Calculated properties

LuPd2 (space group P6422) by r2SCAN => theoretical energy band gap 0.00 eV
Hf2O3 (space group P-4m2) by HSE06 => theoretical energy band gap 0.00 eV
W2BeMgN4 (space group R3m) by r2SCAN => theoretical energy band gap 0.00 eV
Al2MnCaO6 (space group P2_1/c) by r2SCAN+U => theoretical energy band gap 1.95 eV
Td-WTe2 by r2SCAN+rVV10 => theoretical energy band gap 0.00 eV; vs experimental value: WTe2 (1T' monolayer, Pmn21): band gap 0.06 eV (monolayer, film, doped, ARPES)
Fe4Nd2SrBa5O15 (space group Cc) by r2SCAN+U+rVV10 (remark: 4f levels left out) => theoretical energy band gap 2.79 eV
Ca3Ag4Si3 (space group Cmc21) by r2SCAN => theoretical energy band gap 0.00 eV
IrSnNa2O6 (space group P2_1/c) by r2SCAN => theoretical energy band gap 0.37 eV
KP3I4 (space group P2_1/c) by HSE06 => theoretical energy band gap 2.50 eV
TaSiN3 (space group Pmn2_1) by r2SCAN => theoretical energy band gap 1.86 eV
PmS2 (space group P2_1/c) by GW (G0W0 from r2SCAN) (remark: 4f levels left out) => theoretical energy band gap 1.41 eV
MoCs10As14O3SI2 (space group P1) by DD-r2SCANH with spin-orbit coupling => theoretical energy band gap 1.95 eV